| Compound | Symmetry | Functional | Remark | Result | lab value |
|---|---|---|---|---|---|
| K2Cu3SiF12 | Pn-3m | r2SCAN+rVV10 | - | maximum on-site magnetic moment 0.72 μB; saturation magnetic polarisation Js 0.00 T; energy advantage of parallel spin alignment over the best alternative arrangement -96.4 meV per magnetic atom | - |
| magnesium iridium oxide (MgIr2O6) | C2/m | r²SCAN | - | maximum on-site magnetic moment 0.70 μB; saturation magnetic polarisation Js 0.00 T; energy advantage of parallel spin alignment over the best alternative arrangement -43 meV per magnetic atom | - |
| europium ruthenium germanide (Eu2RuGe) | Amm2 | r²SCAN | - | maximum on-site magnetic moment 6.81 μB; saturation magnetic polarisation Js 1.62 T; abs(P(EF)) 48 %; energy advantage of parallel spin alignment over the best alternative arrangement 11 meV per magnetic atom | - |
| lead rhenium oxide (PbReO3) | Imma | r²SCAN | - | maximum on-site magnetic moment 1.23 μB; saturation magnetic polarisation Js 0.00 T; energy advantage of parallel spin alignment over the best alternative arrangement -406 meV per magnetic atom | - |
| RbVCl3 | P63/mmc | r²SCAN | - | maximum on-site magnetic moment 2.38 μB; saturation magnetic polarisation Js 0.00 T; energy advantage of parallel spin alignment over the best alternative arrangement -154.7 meV per magnetic atom | ordered moment 2.31 μB (for V, neutron diffraction) |
| potassium technetium bromide (K2TcBr6) | Fm-3m | r2SCAN+rVV10 | - | maximum on-site magnetic moment 2.20 μB; saturation magnetic polarisation Js 0.00 T; energy advantage of parallel spin alignment over the best alternative arrangement -16 meV per magnetic atom | - |
| scandium uranium oxide (ScUO4) | C2/c | r²SCAN | - | maximum on-site magnetic moment 0.89 μB; saturation magnetic polarisation Js 0.16 T; energy advantage of parallel spin alignment over the best alternative arrangement 2 meV per magnetic atom | - |
| NbSBr | Imm2 | r2SCAN+rVV10 | - | maximum on-site magnetic moment 0.40 μB; saturation magnetic polarisation Js 0.00 T | - |
| U3TiSb5 | P63/mcm | r²SCAN | the magnetic order is undecided | maximum on-site magnetic moment 2.52 μB; saturation magnetic polarisation Js 0.41 T; abs(P(EF)) 59 %; energy advantage of parallel spin alignment over the best alternative arrangement 3 meV per magnetic atom | - |
| Co3ZnAl2 | P-3m1 | r²SCAN | the magnetic order is undecided | maximum on-site magnetic moment 0.30 μB; saturation magnetic polarisation Js 0.00 T; abs(P(EF)) 0.0 %; energy advantage of parallel spin alignment over the best alternative arrangement -1 meV per magnetic atom | - |
| lithium manganese iron oxide (Li2Mn3Fe2O10) | Cm | r2SCAN+U | - | maximum on-site magnetic moment 3.81 μB; saturation magnetic polarisation Js 0.21 T; energy advantage of parallel spin alignment over the best alternative arrangement -106 meV per magnetic atom | - |
| potassium copper aluminum fluoride (K4Cu4AlF15) | P21/m | r²SCAN | - | maximum on-site magnetic moment 0.74 μB; saturation magnetic polarisation Js 0.00 T; energy advantage of parallel spin alignment over the best alternative arrangement -69 meV per magnetic atom | - |
| thallium iron chromium oxide (TlFe2CrO6) | R3 | r2SCAN+U | - | maximum on-site magnetic moment 3.95 μB; saturation magnetic polarisation Js 0.32 T; energy advantage of parallel spin alignment over the best alternative arrangement -157 meV per magnetic atom | - |
| Eu5Au11In4 | I4/m | GGA-PBE | - | maximum on-site magnetic moment 6.71 μB; saturation magnetic polarisation Js 0.00 T; abs(P(EF)) 0.0 %; energy advantage of parallel spin alignment over the best alternative arrangement -4.8 meV per magnetic atom | - |
| barium gallium ruthenium oxide (BaGaRuO5) | C2/c | r²SCAN | - | maximum on-site magnetic moment 1.38 μB; saturation magnetic polarisation Js 0.00 T; energy advantage of parallel spin alignment over the best alternative arrangement -139.7 meV per magnetic atom | - |
| Cs18Cu7O8Te5 | P1 | r²SCAN | the magnetic order is undecided | maximum on-site magnetic moment 0.30 μB; saturation magnetic polarisation Js 0.01 T; abs(P(EF)) 88 %; energy advantage of parallel spin alignment over the best alternative arrangement 0.0 meV per magnetic atom | - |